First-principles data

At the r²SCAN+D4 level, In₂CaO₄ (Cmcm) (remark: without LO-TO splitting) shows a highest optical phonon frequency at Γ of 639 cm^-1. At the vdW-DF3-opt2 level, Ag₂CaTe₂ (P3̄m1) shows a second-order elastic constant C33 of 71.95 GPa, a second-order elastic constant C44 of 12.65 GPa, a VRH Poisson's ratio of 0.359, a longitudinal sound velocity vl (polycrystalline) of 3.288 km s⁻¹, a transverse sound velocity vt of the polycrystalline aggregate of 1.544 km s⁻¹ and an elastic-constant Debye temperature TD of 172.3 K. At the GGA-PBEsol level, SnRhTiLi (F4̄3m) shows a V/N of 15.0 Å3/atom. At the GGA-PBEsol level, Al₂Ga₂PAs₃ (Fmm2) (under biaxial strain of +1.5% in the (001) plane) shows a V/N of 22.4 Å3/atom. According to GGA-PBEsol, In5AlAs6 (P3m1) has a V/N of 27.3 Å3/atom. At the optB88-vdW level, Ca₃SrCl₄Br₄ (Cm) shows an E_f of -2.58 eV/atom. At the HSE06 level, Mg2CdZnTe2Se2 (Pmm2) shows a calculated min. direct gap of 2.163 eV. According to optB88-vdW, WTiCAs (P6̄m2) has a calculated electronic band gap of 0.00 eV. At the r²SCAN level, GaPtV (F4̄3m) shows a B0 of 175 GPa. According to GGA-PBEsol, NiV₄ (C2/m) (fixed V₄Rh cell) (remark: without LO-TO splitting) has a highest optical phonon frequency at Γ of 260 cm^-1. According to r²SCAN, Fe6SnGe (P4/mmm) has an E_f of 0.02 eV/atom. At the r²SCAN level, theta-Al₂O₃ (under uniaxial strain of -1.5% in the [010] direction) shows an εs of 8.2. In experiments on unstrained Al2O3 (amorphous), the static permittivity is 9.8 (ac value). According to AM05, CuAg (Pmmn) has an E_f of 0.12 eV/atom. According to HSE06, Cd2HgBe2S5 (R3m) has a lowest ω_opt(Γ) (< 0 if imaginary) of 27.48 cm^-1. At the GGA-PBEsol level, Mg2PbSe4 (I-42m) shows an E_f of -0.66 eV/atom. According to HSE06, W2B (I4/mcm) (+1.5% uniaxial strain along [100]) has a calculated electronic band gap of 0.00 eV. As measured, unstrained W2B (I4/mcm) has a band gap of 0 eV (a metal, no gap).